| crystal | space group | system | method | remark | result | expt. |
|---|---|---|---|---|---|---|
| ordered Sn0.2Si0.8C | P3m1, #156 | -1.2% biaxial strain in the (0001) plane | PBEsol | - | mean atomic volume 11.3 Å³ per atom | - |
| monoclinic hafnium oxide | - | - | r2SCAN | - | calculated minimum direct band gap 4.668 eV | smallest direct gap 5.61 eV (monoclinic, powder, 300 K, diffuse reflectance) |
| Zn3S2Se | P3m1, #156 | +1.5% biaxial strain in the (0001) plane | r2SCAN | - | strain along the (0001) plane normal -0.889 % | - |
| PbBi2Te4 | - | 2D sheet | HSE06@PBE | - | IP 5.47 eV | - |
| PdPt2Ni9 | Cmmm | - | PBEsol | - | magnetic moment 0.64 μB per atom | - |
| InAlNSb | P3m1 | +2% uniaxial strain along [0001], other dimensions held | r2SCAN+SOC | - | near-Fermi-level density of states (DOS, window half-width ≈ 0.2 eV) 0.184 states/eV per atom; energy difference ΔE with respect to the unstrained lattice 4.294 meV per atom; σ (uniaxial, tension positive) 2.956 GPa | - |
| wurtzite zinc telluride | - | - | PBEsol | doubtful | ε(0) 11.0 | ZnTe (cubic, F-43m): static permittivity 10.4 (300 K) |
| ZrW3C2 | P63/mmc, #194 | - | SevenNet-0 (machine-learned potential) | - | mean atomic volume 13.9 Å³ per atom | - |
| CuSiO3 | Pmn21 | at 0.5 GPa | LDA | - | mean atomic volume 11.3 Å³ per atom | CuSiO3 (R-3) at ambient pressure: volume 15.50 Å³/atom (diffraction) |
| TaHfC2 | P4/mmm, #123 | on the lattice of TaNbC2 | PBEsol | - | calculated band gap E_g 0.00 eV | - |
| Sn4C3Ge | P3m1, #156 | - | rev-vdW-DF2 | - | near-Fermi-level density of states (DOS, window half-width ≈ 0.2 eV) 0.244 states/eV per atom | - |
| In3Sb | Pmm2 | -2.4% biaxial strain in the (100) plane | PBEsol | - | mean atomic volume 25.8 Å³ per atom | - |
| LiLaTi2O6 | I-42m, #121 | - | PBEsol | doubtful | m_e* 0.70 m₀ | - |
| Ca2TiPbO6 | Fm-3m | - | PBE | - | min. optical phonon freq. at Γ (imag. as negative) -233.3 cm^-1; mean electronic dielectric constant ε_∞ 5.588 | - |
| Mg4HfSiO8 | C2/m, #12 | - | PBEsol | doubtful: it includes the strain energy of another functional's geometry | E_form -2.88 eV/atom | - |
| ordered W0.75Mo0.25Se2 | P-6m2, #187 | -3% biaxial strain in the (0001) plane | LAK | - | calculated band gap E_g 1.04 eV | - |